Crystal	Space group	Case	Functional	Remark	Result	observed
silica	P6₃22	under 6 GPa	HSE06@PBE	-	computed smallest direct gap 7.542 eV	SiO2 (P42/mnm) at ambient pressure: optical gap 8.75 eV (single crystal, 290 K, optical absorption threshold)
ordered Ba₀.₅Sr₀.₅TiO₃	Pm	under 6 GPa	GGA-PBEsol	-	V/N 11.8 Å³ per atom	-
ordered LiTa₀.₅Nb₀.₅O₃	R3̄	-1% equibiaxial strain in (101̄0)	GGA-PBE	-	strain energy per atom 2.350 meV per atom; mean biaxial stress (tension positive) -3.210 GPa	-
ordered Mg₀.₅Zn₀.₅O	Pmn2₁	-2% equibiaxial strain in (001)	GGA-PBEsol	-	cell length a 3.204 Å; lattice parameter b 5.495 Å; lattice constant c 5.282 Å; crystallographic density Dx 4.346 g/cm3; ⟨dNN⟩ 1.954 Å; shortest Zn–X distance (X in the first shell) 1.958 Å	-
LiAg5Sn2	Pm	-	PET-MAD-S 1.6 (machine-learned potential)	-	Voigt–Reuss–Hill shear modulus 22.86 GPa; isotropic Young's modulus in the Voigt–Reuss–Hill (VRH) scheme 61.65 GPa	-
ordered Sn₀.₂₅Si₀.₇₅O₂	Immm	-3% equibiaxial strain in (010)	HSE	-	computed band gap 6.29 eV	-
Ge2CO2	-	sheet	PW91	-	computed smallest direct gap 1.801 eV	-
ZnGeCSe	I2₁2₁2₁	-	GGA-PBE	doubtful: the gap is so narrow that the bands may be crossed or inverted	computed smallest direct gap 0.813 eV	-
tetradymite-type Sb₂SeTe₂	-	ε = +3% along [112̄0], all other strain components zero	PET-MAD-S 1.6+D3(BJ) (machine-learned potential)	-	strain energy per atom 5.778 meV per atom; uniaxial stress (tension positive) 1.906 GPa	-
HfSnS₄	Imma	-	r²SCAN	-	formation energy per atom -1.11 eV per atom	-
zinc sulfide	P6₃mc	initial space group P63mc	vdW-DF-cx	-	computed smallest direct gap 2.334 eV	ZnS (zincblende, F-43m): band gap 3.8 eV (direct)
Pb3WS6	Fm-3m	-	rSCAN	doubtful	density of states within about 0.2 eV of the Fermi energy 0.194 states/eV per atom	-
ordered AlIn₀.₅Ga₀.₅O₃	R3	under 6 GPa	GGA-PBEsol	-	relative volume variation -2.673 %	-
cubic Rb₃Bi	Fm3̄m	+0.75% [111] uniaxial strain	DFT-LDA	doubtful: the gap is so narrow that the bands may be crossed or inverted	computed smallest direct gap 0.302 eV	-
NbMo₂CrN₄	P2/m	-	DFT-LDA	-	magnetic moment per atom 0.00 μ_B/atom	-
Si2N2O	Cmc21	+1% biaxial strain in the (001) plane, other dimensions held	PBE0@PBE	-	computed band gap 6.98 eV	-